intermetallic MgScPt in Cmcm by MN12-SX => calculated band-gap energy 0.00 eV
NNbO$_2$Sr in P4mm by HSEsol => calculated band-gap energy 2.92 eV; vs measured: NNbO2Sr (perovskite, I4/mcm): band gap 1.8 eV (powder, UV-vis diffuse reflectance spectroscopy)
fluorite-type CoSi$_2$ by r2SCAN+rVV10 => calculated band-gap energy 0.00 eV
Ag$_2$MgO$_4$Si in C2/m by DFT-PBEsol => calculated band-gap energy 1.09 eV
TaPd2Zn in Fmmm by hybrid DFT (HSE06) => calculated band-gap energy 0.00 eV
Se$_2$Si in Ibam, 4 GPa by HSE06+D3 => calculated band-gap energy 2.19 eV; vs measured: Se2Si (phase not stated) at ambient pressure: band gap 2.4 eV
ILaO$_4$Sb$_2$ in P4/mmm by hybrid DFT (HSE06) => calculated band-gap energy 1.32 eV
Ruddlesden-Popper Ba$_2$O$_4$Sn by optB88-vdW => calculated band-gap energy 2.88 eV
monoclinic ordered PbSbO2I0.5Br0.5 in Pm, no. 6 by mBEEF => calculated band-gap energy 2.75 eV
In$_2$GaN$_3$ (indium gallium nitride) in P3m1 by HISS => calculated band-gap energy 1.79 eV
Sc2S3 in C2/m, -2.25% uniaxial strain along [010] by r2SCAN+D3(BJ)-ATM => calculated band-gap energy 1.40 eV; vs measured: unstrained Sc2S3 (Fddd): band gap 2.78 eV
AlAs in P42/mnm by PBEsol+D3(BJ) => calculated band-gap energy 1.33 eV; vs measured: AlAs (F-43m): band gap 2.17 eV (300 K, indirect)